When ScAsTe (Pnma, No. 62) (temperature: 300) is calculated with r2SCAN, the κ_ph ∥ c (300 K, BTE, r2SCAN) is 3.38 W/(m K).

We ran r2SCAN on Mn4BaNaAs4 (P4/mmm, No. 123) and found that its maximum local moment m_max is 3.83 μB, its net magnetization is 0.00 T, its absolute spin polarisation at the Fermi level is 0.00 % and its energy of the lowest non-ferromagnetic order relative to the ferromagnetic state is -372 meV per magnetic atom.

When LaGeSbO6 (P312, No. 149) is calculated with r²SCAN+rVV10, the formation energy is -2.42 eV atom⁻¹.

In the lab, UAs2 (P4/nmm) shows a formation enthalpy of -251 kJ/mol, or -0.8671 eV/atom (298 K). When uranium diarsenide (UAs2) (P4/nmm, No. 129) is calculated with r²SCAN+rVV10, the formation energy is -0.88 eV atom⁻¹.

When Cu_Sc in Bi3ScBa3 (Cmce, No. 64) is calculated with r²SCAN+rVV10, against HSE06's band edges, the depth of the deepest CTL from the closest band edge is 0.57 eV.

We ran r2SCAN on a (103)-oriented Hf3C2 surface (Fddd, No. 70) and found that its vacuum work function is 3.53 eV.

When Cl_i in CdHgTeS (R3m, No. 160) is calculated with r²SCAN+rVV10, against HSE06's band edges, the position of the defect's donor level below E_CBM is 0.09 eV, the acceptor CTL w.r.t. VBM is 0.22 eV and the depth of the deepest CTL from the closest band edge is 0.09 eV.

When a (111)-oriented Ga3Nb5 surface (I4/mcm, No. 140) is calculated with r2SCAN, the specific surface energy is 2.29 J m-2.

We ran r2SCAN on HgHf3N (Cmcm, No. 63) and found that its formation energy is -0.93 eV atom⁻¹.

We ran r2SCAN on the (102) surface of Zr2O (Pbcn) and found that its specific surface energy is 1.76 J m-2.

We ran HSE06 on Ca2ZnAsN (P21/m) and found that its computed energy gap is 1.45 eV.

When Nb3S2 (I4/mmm, No. 139) is calculated with r2SCAN, the net magnetic moment μ is 0.00 μB per atom.

When Sr2GeN2 (Cmce, No. 64) is calculated with r2SCAN, the rigidity modulus is 38 GPa and the Young's modulus is 96 GPa.

We ran r2SCAN on InCu3O6 (R-3, No. 148) and found that its rigidity modulus is 46 GPa and its Young's modulus is 127 GPa.

When the (112) surface of Fe2NiB (I-4) is calculated with r2SCAN, the specific surface energy is 2.52 J m-2.

When WSnCu6S8 (P-4m2, No. 115) is calculated with the study of doping limits (r²SCAN, against HSE06's band edges), the n-type doping limit below the conduction band minimum is -0.072 eV and the p-type pinning energy relative to the VBM is 0.15 eV.

We ran HSE06 on indium gallium zinc oxide (ZnInGaO4) (P2/m, No. 10) and found that its net magnetic moment μ is 0.00 μB per atom.

We ran a fit to the RPA's screening (on r²SCAN's bands) on CdRb6O4 (P6_3mc, No. 186) and found that its range-separation parameter is 1.29 Å⁻¹.

When TiSc2As2 (P4/nmm, No. 129) (no spin) is calculated with r2SCAN, the formation energy is -1.30 eV atom⁻¹.

When CdI2-type hafnium disulphide is calculated with r²SCAN+D4, the exfoliation energy per unit area is 13.4 meV Å⁻² and the E_exf (no vdW term) is 3.91 meV Å⁻².

We ran r²SCAN+rVV10 on Sc3HgN (Pm-3m) and found that its mean atomic volume is 17.2 Å³ per atom.

Measurements on InP (P63mc) find an electron mass of 0.078 m_e (nanostructure, along c, magneto-photoluminescence up to 29 T). We ran r²SCAN+rVV10 on wurtzite InP (P63mc) and found that its electron density-of-states effective mass is 0.09 m_0, its valence-band DOS effective mass is 1.10 m_0, its smallest splitting between the lowest and next conduction bands near the conduction band minimum is 0.34 eV, its minimum directional electron effective mass is 0.08 m_0, its electron effective mass in the heaviest direction is 0.10 m_0 and its magnitude of the exchange splitting of the conduction band edge is 0.00 eV.

When In4Rh2Zr5 (Pbam, No. 55) is calculated with r2SCAN, the rigidity modulus is 60 GPa and the Young's modulus is 153 GPa.

We ran r2SCAN on Ga3ScS6 (R-3, No. 148) and found that its density ρ is 3.81 g/cm^3 and its cohesive energy is 4.05 eV atom⁻¹.

When CuLaBaTe3 (Cmcm, No. 63) is calculated with HSE06, the computed energy gap is 1.41 eV.

When IrBiSe (P2_13, No. 198) is calculated with HSE06, the computed energy gap is 1.24 eV.

We ran r2SCAN on Ni3Pt4Al (I4/mmm) (no spin) and found that its computed energy gap is 0.00 eV.

We ran PBEsol on AlHf2N MAX phase and found that its incompressibility is 165 GPa.

We ran r²SCAN+rVV10 on a (010)-oriented Al2Zn3Ag4 surface (P-1, No. 2) and found that its specific surface energy is 1.25 J m-2.

We ran LDA on a (631)-oriented Cr4Mo5 surface (I4/mmm, No. 139) (no spin) and found that its specific surface energy is 3.35 J m-2.

When a (001)-oriented CrIn32Hg7Se24 surface (P1, No. 1) is calculated with r²SCAN+rVV10, the specific surface energy is 0.41 J m-2.

We ran r2SCAN on Ba2AlGe2 (Ibam) and found that its net magnetic moment μ is 0.00 μB per atom.